First-principles data

PET-OMAD-S (machine-learned potential) gives CsI2 [C2/m, no. 12] (-2% (100) biaxial strain) a mean atomic volume of 49.9 Å³/atom.
vdW-DF3-opt2 predicts that YNi3Cu2 [P6/mmm] (remark: without LO-TO splitting) has a highest optical phonon frequency at Γ of 316 1/cm.
When unstrained Ti (P63/mmc) is measured, the band gap is 0 eV (a metal, no gap). HSE gives α-titanium (shear strain of +5.4% between the [0001] and [11-20] directions) a calculated band-gap energy of 0.00 eV.
Measurements on unstrained GaAs (P63mc) find a = 3.989, c = 6.564 Å (powder). Measurements on unstrained GaAs (zincblende, F-43m) find a density of 5.32 g/cm³ (300 K). HSE gives 2H-gallium(III) arsenide (-1.5% (11-20) biaxial strain) a lattice parameter along the a axis of 3.970 angstrom, a c of 6.500 angstrom, a ρ_calc of 5.350 g/cm³, an average distance from each atom to its closest neighbor of 2.434 angstrom, a shortest bond length from As to its first coordination sphere of 2.434 angstrom and a maximum distance from As to its first-shell neighbors of 2.448 angstrom.
LDA gives NbRuIr2 [P4/mmm, no. 123] a mean density of states in a window of roughly ±0.2 eV centred on EF of 0.648 states/eV per atom and a Fermi-surface average of vF of 5.441 10⁵ m/s.
r2SCAN+rVV10 gives HfVSe2Te2 [P-6m2, no. 187] (using the HfMoSe2Te2 cell parameters) a calculated band-gap energy of 0.00 eV.
GW (G₀W₀@r2SCAN) predicts that Ga4NP2As [P-4m2, no. 115] has a calculated band-gap energy of 1.14 eV.
r²SCAN gives B3P2Sb [Imm2, no. 44] a lattice parameter along the a axis of 3.361 angstrom, a unit cell dimension b of 10.09 angstrom, a c of 4.782 angstrom, a ρ_calc of 4.425 g/cm³ and an average distance from each atom to its closest neighbor of 2.000 angstrom.
PET-MAD-S 1.6 (machine-learned potential) gives CaMgS2 [P4/mmm, no. 123] a modulus of rigidity (Hill average) of 46.35 GPa, a VRH Young's modulus of 113.2 GPa, a total-energy difference E − E_R-3m of 54.71 meV atom⁻¹, a Hill-averaged Poisson ratio of 0.221, a longitudinal acoustic velocity (polycrystalline average) of 7.066 km/s and a polycrystalline shear wave velocity of 4.230 km/s.
GGA-PBEsol gives RbLiCl2 [P4/nmm, no. 129] (+2.4% [001] uniaxial strain) a static relative permittivity of 7.8.
DD-PBE0 predicts that Ca2AsF [Pmmn, no. 59] has a calculated direct band gap of 1.993 eV.
HSE gives LaPd4In2 [I4/mmm] (remark: doubtful: it includes the strain energy of another functional's geometry) an E_form of -0.89 eV atom⁻¹.
HSEsol predicts that W2SnP [P4mm, no. 99] has a bulk modulus of 193 GPa.
SCAN gives SrZnGaN [P4/nmm] (remark: doubtful) a mean density of states in a window of roughly ±0.2 eV centred on EF of 0.263 states/eV per atom.
r2SCAN+D3(BJ)-ATM gives La4Au2Zn3Ag3 [Fmm2] a mean atomic volume of 23.4 Å³/atom.
GGA-PBEsol gives BaAuAl6 [P4/mmm, no. 123] a resistivity ρ at 300 K of 15.9 μΩ-cm.